First-principles data

mBJ run on rhombohedral AlCrH6 (R-3, #148) (remark: doubtful) finished: hole mass (harmonic mean over directions) = 3.432 m_e
GGA-PBEsol run on Ce2O2S (P-3m1) finished: energy of formation = -3.08 eV/atom; vs expt.: formation enthalpy -430 kcal/mol (298 K)
GGA-PBEsol run on tetragonal ZrBa2GeO6 (P4/mmm, #123) finished: volume = 13.3 Å³/atom
HSE run on MgHf3O4 (Pm-3m) finished: density of states within about 0.2 eV of the Fermi level = 0.476 states/eV per atom
HSE run on Ir2AlSi (Fm-3m) finished: volume = 13.2 Å³/atom
r²SCAN run on cubic GaCuGe (F-43m, #216) finished: bulk modulus = 95 GPa
revTPSS run on rhombohedral ordered Mg0.5Cd0.5S (R3m, #160) finished: computed band gap = 2.02 eV
HSE run on Ruddlesden-Popper Ba2SnO4 (I4/mmm), +2% uniaxial strain along [110], other dimensions held finished: computed band gap = 4.22 eV
HSE run on tetragonal ZnAgCuPt (P4mm, #99) finished: energy of formation = -0.23 eV/atom
r²SCAN run on monoclinic Zn5S2SeTe2 (Cm, #8) finished: volume = 23.5 Å³/atom
mBEEF run on Ni4AlGe3 (Im-3m) finished: energy of formation = -0.29 eV/atom
HSE06+D3(BJ) run on orthorhombic InSc3O4Cl2Br2 (Fmm2, #42) finished: mean electron mass = 0.67 m_e
r²SCAN run on TiAg2Zn (I4/mmm) finished: energy of formation = 0.02 eV/atom
WC run on CdHg3S3Te (R3m) finished: volume = 27.5 Å³/atom
vdW-DF2 run on trigonal VMgCaI6 (P312, #149) finished: net moment = 0.33 μB/atom
WC run on cubic Cu5Y (F-43m, #216) finished: density of states within about 0.2 eV of the Fermi level = 0.573 states/eV per atom
GGA-PBEsol run on tetragonal Al2Zn2La (I4/mmm, #139) finished: volume = 19.3 Å³/atom; vs expt.: volume 20.29 Å³/atom (diffraction)
MACE-MPA-0 (machine-learned potential) run on tetragonal ordered In0.5Al0.5Au (P4/mmm, #123) (remark: doubtful: it relaxed to a cell whose proportions differ from the given one's by over 8%) finished: lowest optical phonon at the zone centre (negative if imaginary) = -39.05 cm⁻¹
r2SCAN+D4 run on monoclinic TlGaInSb3 (Cc, #9) finished: computed band gap = 0.00 eV
r²SCAN run on YNiAs (P63mc), on the lattice of YPdAs finished: lowest optical phonon at the zone centre (negative if imaginary) = 40.76 cm⁻¹
MACE-MPA-0 (machine-learned potential) run on Ti6Nb3NiPd2 (Cmmm) finished: transverse speed of sound in a polycrystal = 2.261 km/s, elastic Debye temperature = 299.4 K
r²SCAN run on monoclinic silicon(IV) oxide (SiO2) (Cc, #9) finished: lowest optical phonon at the zone centre (negative if imaginary) = 44.53 cm⁻¹, mean electronic relative permittivity = 2.145, long-wavelength refractive index (mean over directions) = 1.464; vs expt.: refractive index 1.47 (tridymite, at 589 nm, average over directions); SiO2 (amorphous): electronic permittivity 2.15 (high-frequency dielectric constant)
DD-RSH-CAM run on wurtzite ZnSe (P63mc), +1% biaxial strain in the (11-20) plane finished: computed band gap = 2.75 eV; vs expt.: unstrained ZnSe (wurtzite, P63mc): band gap 2.8 eV
GGA-PBEsol run on trigonal RhAgS2 (P3m1, #156) finished: energy relative to the R-3m structure = 66.60 meV/atom, hole mass (harmonic mean over directions) = 0.917 m_e